DFT results

Task: estimate the r2SCAN meta-GGA result for TaAl3 (tantalum trialuminide) [#225].
Answer: mean atomic volume 16 Å3/atom
In the lab, TaAl3 (I4/mmm) shows a volume of 15.75 Å³/atom (293 K, diffraction).

Task: estimate the PET-OMat-S (machine-learned potential) result for CdZnTe2 [#33].
Answer: mean atomic volume 33 Å3/atom

Task: estimate the BEEF-vdW result for Zr2TaC2 [#15].
Answer: mean atomic volume 15 Å3/atom

Q: What does DFT (PBEsol) give for Fe4MnRuPt4Ni2 [#99]?
A: The mean atomic volume is 13 Å3/atom.

Task: estimate the HSE06 hybrid DFT result for Cr2MoVN4 [P-6m2] (-1.5% biaxial strain in the (0001) plane).
Answer: mean atomic volume 8 Å3/atom

Q: What does PET-OMat-S (machine-learned potential) give for Pd5Zn [#12]?
A: The mean atomic volume is 15 Å3/atom.

Task: estimate the PET-MAD-S 1.6 (machine-learned potential) result for CaSr2RhO5 [Immm].
Answer: mean atomic volume 14 Å3/atom

Q: What does EAM (force field) give for Co2PtAl4 [#12] (R-3m order with 100% unlike pairs)?
A: The mean atomic volume is 14 Å3/atom.

Q: What does CHGNet 0.3.0 (machine-learned potential) give for Ti4CoNiAl5 [#6] (-2% biaxial strain in the (010) plane)?
A: The mean atomic volume is 15 Å3/atom.

Q: What does SevenNet-l3i5 (machine-learned potential) give for TaCo2 [#227] (-1.5% uniaxial strain along [111])?
A: The mean atomic volume is 13 Å3/atom.
Experiment gives unstrained TaCo2 (Fd-3m) a volume of 12.59 Å³/atom (diffraction).

Task: estimate the HISS result for Cu6SbSn [#187].
Answer: mean atomic volume 14 Å3/atom

Q: What does rev-vdW-DF2 give for CrS2 (chromium disulfide) [#42]?
A: The mean atomic volume is 16 Å3/atom.